DFT results

Calculations on interstitial H in Zr2InN [P63/mmc] with DFT (LDA) yield a binding energy of one added H atom of 0.18 eV, a volume that one added H atom takes up of 1.2 Å³ and a change of the cell's net moment with one H atom added of 0.00 μB. Calculations on Cu5S4 (copper sulfide) [No. 164] with r2SCAN+rVV10 yield a formation energy of -0.23 eV per atom. Calculations on a (20-23)-oriented surface of Y2CuGeBi [No. 194] with DFT (r2SCAN) yield a surface energy of 1.15 J/m². With r2SCAN+U, we obtain for La3VO6 (lanthanum vanadium oxide) [No. 36] a density of 5.85 g/cm³ and an energy above competing phases of 64 meV/atom. Calculations on the Ba-Ac-Ir compound BaAc8Ir4 [No. 12] with DFT (r2SCAN) yield a formation energy of -0.61 eV per atom. Calculations on a (10-10)-oriented surface of β-niobium hemicarbide [No. 162] with DFT (r2SCAN) yield a surface energy of 3.10 J/m². Calculations on the point defect Cl_Se in Mg2CdSe3 (magnesium cadmium selenide) [No. 9] with the study of a defect in HSE06 (with r2SCAN+rVV10's lattice and size correction) yield a defect's donor level by HSE06, below the conduction-band bottom of 0.06 eV, a defect's acceptor level by HSE06, above the valence-band top of 2.82 eV and a defect's deepest level by HSE06, from the nearer band edge of 0.06 eV. With DFT (r2SCAN), we obtain for a (100)-oriented surface of ZnAs2 (zinc diarsenide) [No. 14] a surface energy of 0.42 J/m². With DFT (r2SCAN), we obtain for stannite Cu2CdSiTe4 [No. 121] a formation energy of -0.23 eV per atom. With DFT (r2SCAN), we obtain for KNbO3 [Pm-3m] a bulk modulus of 195 GPa. In experiments on KNbO3 (Amm2), the bulk modulus is 142 GPa (high-pressure X-ray diffraction). Calculations on ZnAlSbTe [No. 31] with r2SCAN+rVV10 yield a formation energy of -0.38 eV per atom. With DFT (r2SCAN), we obtain for Fe3Al3Si2 (iron aluminum silicide) [No. 2] a density of 5.07 g/cm³, an energy above competing phases of 95 meV/atom, a cohesive energy of 4.45 eV/atom and a states at Fermi level of 0.33 per eV per atom. With DD-RSH-CAM with spin-orbit coupling, we obtain for MoO2(NO3)2 (dioxomolybdenum(VI) nitrate) [No. 14] a calculated excess of the least direct gap over the band gap by DD-RSH-CAM of 0.00 eV. With DFT (r2SCAN), we obtain for a (011)-oriented surface of Cs2ZnZrSe4 (cesium zinc zirconium selenide) [No. 70] a surface energy of 0.13 J/m². With DFT (r2SCAN), we obtain for the V-Mn-Ga compound V5Mn6Ga [No. 71] a shear modulus of 76 GPa and a Young's modulus of 177 GPa. With DFT (r2SCAN), we obtain for the Ag-Au-Sn compound Ag20Au15Sn [No. 25] a net magnetic moment of 0.00 μB per atom. With RPBE, we obtain for a (110)-oriented surface of L12 Pd3Au [No. 221] a surface energy of 1.16 J/m². Calculations on a (001)-oriented surface of As4Se4 (arsenic monoselenide) [No. 14] with r2SCAN+rVV10 yield a surface energy of 0.22 J/m². Calculations on a (110)-oriented surface of LaAsO4 (lanthanum orthoarsenate) [No. 14] with r2SCAN+rVV10 yield a surface energy of 0.85 J/m². With DFT (r2SCAN), we obtain for the Y-Rh-In compound YRh3In2 [No. 164] a shear modulus of 61 GPa and a Young's modulus of 161 GPa. Calculations on the (100) surface of CuIn2Se4 [I-4] with r2SCAN+rVV10 yield an ionization potential of 4.91 eV. Calculations on the (001) surface of Sc4CoNi2 [I4/mmm] with DFT (r2SCAN) yield a surface energy of 1.00 J/m². With DD-r2SCANH with spin-orbit coupling, we obtain for Sb(N3)3 (antimony(III) azide) [No. 2] a calculated band gap of 4.16 eV. With DFT (r2SCAN), we obtain for Ta4NbC4 (tantalum niobium carbide) [No. 87] a density of 13.12 g/cm³, an energy above competing phases of 11 meV/atom, a cohesive energy of 8.34 eV/atom and a states at Fermi level of 0.33 per eV per atom. With band alignment in G0W0 (on r2SCAN's bands), we obtain for the (010) surface of Ge4Te3Se [P2/c] (remark: about 0.4 eV more on a face of like energy; the crystal distorts in a learned potential) a margin for making hydrogen at pH 7 by G0W0 of -0.41 eV. With r2SCAN+rVV10, we obtain for Zn2AlO2N [Cmc21] a density of 5.04 g/cm³, an energy above competing phases of 21 meV/atom and a cohesive energy of 4.66 eV/atom. With hybrid DFT (HSE06), we obtain for (NH4)2NaGaF6 [No. 225] a calculated least direct gap of 8.52 eV. With DFT (r2SCAN), we obtain for the Zr-Mn-Al compound Zr3Mn8Al [No. 156] a bulk modulus of 77 GPa. With DFT (r2SCAN), we obtain for a (111)-oriented surface of Zr-Co-Ni compound Zr4Co3Ni [No. 229] a surface energy of 2.16 J/m². With DFT (r2SCAN), we obtain for the (001) surface of Cu3Au4In [I4/mmm] a surface energy of 1.02 J/m². With DFT (r2SCAN), we obtain for Pt2InSe3 [P-3m1] a bulk modulus of 52 GPa. With DFT (r2SCAN), we obtain for La17Sn6VO36 (lanthanum tin vanadium oxide) [No. 1] (remark: the magnetic order is undecided) a net magnetic moment of 0.03 μB per atom.